formula  space group  case  method  result  observed
C8H8N2O3  P-1  -  r2SCAN+rVV10  bulk/shear modulus ratio 2.43; longitudinal elastic wave velocity (v_l) 4.07 km/s; transverse elastic wave velocity v_t 2.10 km/s; Debye-averaged speed of sound 2.35 km/s; Θ_D 335 K; κ_ph,min 1.1 W/m·K  -
VPd3Au2  C2/m  -  DFT-r2SCAN  density of electronic states at ε_F 0.56 per eV per atom  -
Tl6CdI2Br6  Fm-3m  -  r2SCAN+rVV10  absolute value of the nuclear quadrupole coupling constant of bromine 62.9 MHz; highest nuclear quadrupole resonance frequency of bromine 31.4 MHz  -
LaPtAuIn  F-43m  -  DFT-r2SCAN  ε_2 at 3 eV excluding the intraband (Drude) term 11; ε_2 at 5 eV excluding the intraband (Drude) term 7.3  -
EuMg5Bi2Sb2  P-3m1  -  r2SCAN+rVV10  density of electronic states at ε_F 0.056 per eV per atom  -
NiAs-type CrSb  P63/mmc  -  DFT-r2SCAN  orbital-resolved DOS at E_F for Cr 3d (eV⁻¹ per Cr atom) 0.52; orbital-resolved DOS at E_F for Sb 5s (eV⁻¹ per Sb atom) 0.051; orbital-resolved DOS at E_F for Sb 5p (eV⁻¹ per Sb atom) 0.19  -
barium magnesium pyrophosphate  P2_1/c  -  DFT-r2SCAN  elastic stiffness C44 39.1 GPa; elastic stiffness C55 37.4 GPa; elastic stiffness C66 52.1 GPa; elastic stiffness C15 -5.5 GPa; elastic stiffness C25 -4.7 GPa; elastic stiffness C35 2.3 GPa  -
KNa5H6  C2/m  -  DFT-r2SCAN  electron effective mass along a direction 13° from the reciprocal axis c* 0.33 mₑ; electron mass 13° off the a-axis 0.60 mₑ; electron effective mass m_e* along the b direction 1.3 mₑ  -
C7H7ClN4O  P-1  -  r2SCAN+rVV10  ΔH_f -0.04 eV atom⁻¹  -
Cs4Na2BiAs  P-6m2  -  r2SCAN+rVV10  formation energy relative to the convex hull 28 meV per atom; E_coh per atom 1.87 eV atom⁻¹; theoretical density 4.20 g/cm3; formation energy per atom including spin-orbit coupling -0.499 eV atom⁻¹  -
Tl3Sm2HoTe6  C2/m  -  r2SCAN+rVV10  m_e* (DOS) 2.6 mₑ; 300 K effective density of conduction-band states N_C 1e+20 cm⁻³; energy separation to the next conduction band 0.12 eV; hole effective mass m_h* 0.22 mₑ; effective hole mass for density of states calculations 0.21 mₑ; effective density of states for holes at room temperature 2.5e+18 cm⁻³  -
thorium oxyselenide  P4/nmm  -  r2SCAN + spin-orbit coupling  E_g (r2SCAN+SOC) 1.03 eV  band gap 1.65 eV (single crystal, single-crystal optical absorption)
Sc3Au4Sn4  Immm  -  DFT-r2SCAN  5p-projected electron count per Sn site in the occupied bands 3.2; occupied Sn 5p band center relative to the Fermi level -3.43 eV  -
Pt4GaSn  P4/mmm  -  DFT-r2SCAN  reflectivity (450 nm) 55 %; reflectivity (550 nm) 57 %; reflectivity (633 nm) 57 %; reflectivity (650 nm) 58 %  -
SrMnF6  R-3m  -  r2SCAN+U  average QTAIM charge of Sr 1.79 e; average QTAIM charge of Mn 2.27 e; average QTAIM charge of F -0.68 e  -
FeRhIrPt  Pmmm  -  DFT-r2SCAN  NN Fe–Ir separation 2.68 Å; NN Rh–Pt separation 2.68 Å  -
Hf2ZrPd4As4  Pm  -  DFT-r2SCAN  5d-projected electron count per Hf site in the occupied bands 3.0; occupied Hf 5d band center relative to the Fermi level -3.23 eV; 4d-projected electron count per Zr site in the occupied bands 3.1; occupied Zr 4d band center relative to the Fermi level -2.97 eV; 4d-projected electron count per Pd site in the occupied bands 9.2; occupied Pd 4d band center relative to the Fermi level -3.74 eV  -
NaLiIrCl6  P-31c  -  DFT-r2SCAN  Drude plasma frequency 0.64 eV; rms Fermi velocity ⟨v_F²⟩^(1/2) 1.16 ×10⁵ m/s; ρ_0λ product 146 ×10⁻¹⁶ Ω m²; minimum plasma energy ħω_p 0.64 eV; largest principal value of ω_p 0.65 eV; product of resistivity and electron mean free path along the most favourable axis 137 ×10⁻¹⁶ Ω m²  -
Cs2MnBr2Cl4  I4/mmm  -  r2SCAN+U+rVV10  conduction-band effective mass 3.20 mₑ  -
Fe2IrAl  F-43m  193Ir nuclear gamma resonance (NGR) spectrum  DFT-r2SCAN  Ir isomer shift relative to Ir metal 0.53 mm/s; Mössbauer quadrupole splitting of iridium 0.00 mm/s  -
ordered Rb1.5Li0.5PuSe3  C2/m  -  r2SCAN+rVV10  effective density of states for holes at room temperature 5e+20 cm⁻³; spacing between the uppermost valence band and the next one of like spin 0.00 eV; energy spacing ΔE between the α- and β-spin valence-band tops 0.56 eV  -
NaLiNbBr6  P-31c  -  r2SCAN+rVV10  average QTAIM charge of Na 0.88 e; average QTAIM charge of Li 0.91 e; average QTAIM charge of Nb 1.99 e; average QTAIM charge of Br -0.63 e  -
MgNiIr4Ga2  P4/mmm  -  DFT-r2SCAN  orbital-resolved DOS at E_F for Ni 3d (eV⁻¹ per Ni atom) 0.74; orbital-resolved DOS at E_F for Ir 5d (eV⁻¹ per Ir atom) 0.34; orbital-resolved DOS at E_F for Ga 4s (eV⁻¹ per Ga atom) 0.018; orbital-resolved DOS at E_F for Ga 4p (eV⁻¹ per Ga atom) 0.098  -
SrAu5Sb2  Immm  -  DFT-r2SCAN  orbital-resolved DOS at E_F for Sr 4d (eV⁻¹ per Sr atom) 0.26; orbital-resolved DOS at E_F for Au 5d (eV⁻¹ per Au atom) 0.096; orbital-resolved DOS at E_F for Sb 5s (eV⁻¹ per Sb atom) 0.055; orbital-resolved DOS at E_F for Sb 5p (eV⁻¹ per Sb atom) 0.51  -